{"compound": "Ba3 Hf2 O7", "space_group": "I4/mmm", "method": "r2SCAN", "mean atomic volume [Å3/atom]": 15.8}
{"compound": "LaPd4Al", "space_group": "P4/mmm", "method": "r2SCAN", "mean atomic volume [Å3/atom]": 17.2}
{"compound": "Au5 Zn1", "space_group": "Cmmm", "method": "r2SCAN", "mean atomic volume [Å3/atom]": 17.0}
{"compound": "As2 Se2 V5", "space_group": "C2/m", "method": "r2SCAN", "mean atomic volume [Å3/atom]": 16.6}
{"compound": "O7 Y2 Zr2", "space_group": "Fd-3m", "method": "r2SCAN+rVV10", "mean atomic volume [Å3/atom]": 13.0}
{"compound": "Ge2 S3", "space_group": "P2_1/c", "method": "r2SCAN", "mean atomic volume [Å3/atom]": 25.8}
{"compound": "Sr8Zn4Ta3SbO20F4", "space_group": "P1", "method": "r2SCAN+rVV10", "mean atomic volume [Å3/atom]": 12.9}
{"compound": "LaNiRu", "space_group": "Imma", "method": "r2SCAN", "mean atomic volume [Å3/atom]": 17.6}
{"compound": "Ca1 Te1", "space_group": "P6_3/mmc", "method": "r2SCAN", "mean atomic volume [Å3/atom]": 39.9, "measured": "Ca1 Te1 (Fm-3m): volume = 31.93 Å³/atom (diffraction)"}
{"compound": "Cd2 Cs2 S1 Te2", "space_group": "C2/m", "method": "r2SCAN+rVV10", "mean atomic volume [Å3/atom]": 36.9}
{"compound": "Bi1 Cu1 S1", "space_group": "P1", "method": "r2SCAN", "mean atomic volume [Å3/atom]": 23.9}
{"compound": "As2 In2 Sr1", "space_group": "P6_3/mmc", "method": "r2SCAN+rVV10", "mean atomic volume [Å3/atom]": 28.1}
{"compound": "P1 Pd1 Sb1", "space_group": "P2_13", "method": "r2SCAN", "mean atomic volume [Å3/atom]": 19.3}
{"compound": "ordered Mg0.5Zn0.5As", "space_group": "Pca2_1", "method": "r2SCAN", "mean atomic volume [Å3/atom]": 20.7}
{"compound": "Ga1 Th1", "space_group": "I4_1/amd", "method": "revTPSS", "mean atomic volume [Å3/atom]": 24.9, "measured": "Ga1 Th1 (Pnma): volume = 25.58 Å³/atom (diffraction)"}
{"compound": "Ba1 Nb1 O3", "space_group": "P23", "method": "r2SCAN", "mean atomic volume [Å3/atom]": 15.3, "measured": "Ba1 Nb1 O3 (Pm-3m): volume = 13.18 Å³/atom (diffraction)"}